Simulation summary

| compound | symmetry | system | observed | functional | remark | theoretical energy gap [eV] |
|---|---|---|---|---|---|---|
| AsS₂ | P6₃/mmc | - | - | HSE12s | - | 0.00 |
| MnIrPt6 | I4/mmm | +2.4% biaxial strain in the (001) plane, other dimensions held | - | hybrid DFT (HSE06) | - | 0.00 |
| Xe | Fm-3m | at 2 GPa | Xe (fcc, Fm-3m) at ambient pressure: band gap 9.3 eV | GAM | - | 6.06 |
| Au₂C₂N₂SeS | Pm | - | - | PBEsol+D3(BJ) | - | 1.72 |
| F | I4/m | 8 GPa | - | r2SCAN+D3(BJ) | - | 3.22 |
| Al4BP5 | R3m | - | - | HSE12 | - | 2.17 |
| laitakarite (Bi₄Se₃) | R3̄m | +2.4% [0001] uniaxial strain | - | HSEsol | - | 0.00 |
| Ag₂LaSbTe₃S | Pm | - | - | mTASK | doubtful: so small a gap may close between the k-points | 0.02 |
| Cu₂MnHfS₄ | I4̄2m | (010) plane strained biaxially by +1% | - | LC-ωPBE | - | 7.57 |
| K₂PtBr₆ | P4/mnc | - | - | rSCAN | - | 1.62 |
| Au3TeO3F3 | R3 | - | - | DFT (r2SCAN) | doubtful | 0.00 |
| SnS | Cmcm | at the lattice parameters of ZnS | unstrained SnS (alpha-SnS, orthorhombic Pnma): band gap 1.05 eV | hybrid DFT (HSE06) | - | 0.00 |
| BaCu₂Ge | P6₃/mmc | - | - | hybrid DFT (HSE06) | - | 0.00 |
| FeAuSb4 | P2/m | -3% biaxial strain in the (001) plane | - | v2-sregTM | - | 0.00 |
| Mn2FeCoC4 | I-4 | -2.4% uniaxial strain along [001] | - | DFT (r2SCAN) | - | 0.00 |
| CuPN₂ | I4̄2d | under biaxial strain of +2.4% in the (001) plane, other dimensions fixed | - | DFT (PBEsol) | - | 1.73 |
| KLaHf₂O₆ | Amm2 | 7.5 GPa | - | DFT (r2SCAN) | - | 4.14 |
| quaternary Heusler TiFeCoAl | - | - | - | DFT (PBEsol) | doubtful: the gap is so narrow that the bands may be crossed or inverted | 0.04 |
| AuAgS₄ | P2/c | (001) plane strained biaxially by +2% | - | MGGAC | - | 0.92 |
| N | P1̄ | -0.75% [010] uniaxial strain | N2 (Pa-3): optical gap 8.5 eV (film, 6 K, VUV absorption) | r2SCANh | - | 8.39 |
| Sc₂O₃ | P6₃mc | 12 GPa | Sc2O3 (cubic, Ia-3) at ambient pressure: band gap 6.0 eV | B1WC | - | 2.97 |
| In₂AsPO₆ | R3m | - | - | DD-RSH-CAM | - | 4.67 |
| As₂Se₃ | - | 2D form, under an in-plane biaxial strain of -1.2% | - | GLLB-SC | - | 1.32 |
| Ag₂TiCl₆ | R3̄ | at the lattice parameters of Ag₂ZrCl₆ | - | DFT (LDA) | - | 1.37 |